Computed values

We ran GGA-PBE on the (110) surface of Rh2CdPb3 (Fmm2) (5.0 Å film) and found that its calculated electronic band gap is 0.00 eV.
We ran GGA-PBE on the (001) surface plane of MgTa$_{2}$O$_{6}$ (P4$_{2}$/mnm) (13.8 Å thick film) and found that its calculated electronic band gap is 2.67 eV. When bulk MgTa2O6 (P42/mnm) is measured, the band gap is 4.28 eV (absorption edge in optical transmission).
We ran GGA-PBE on Li$_\text{Ge}$ (3-fold site) in a sheet of Ge$_{2}$PBr (x_Li = 6.25%) and found that its vertical height h between the lowest and highest atoms is 8.730 angstrom, its average of the 3 shortest interatomic distances from the doping site is 2.502 angstrom and its ΔA$_{atom}$/A$_{atom}$ is 3.074 %.
When the (010) surface plane of GeSiN$_{2}$O (Cm) (8.9 Å thick film) is calculated with HSEsol, the EA is 4.16 eV.
When Ni3Cu (I4/mmm) is calculated with GGA-PBE, the formation enthalpy is 0.03 eV per atom.
When Va$_\text{Na}$[0] in Na$_{2}$MnCoAs$_{2}$ (P-4m2) (24 atoms per supercell, pure elements as reference) is calculated with PET-OMat-S (machine-learned potential), the formation energy is 0.66 eV.
When the (100) surface plane of TiCuAl$_{4}$ (P4/nmm) (8.1 Å thick film) is calculated with DFT-LDA (remark: doubtful: it includes the strain energy of another functional's geometry), the surface energy per unit area is 0.73 J m-2.
We ran DFT-LDA on InGa$_{2}$AlS$_{6}$ (R3) and found that its a-axis lattice constant is 6.170 angstrom and its c is 16.64 angstrom.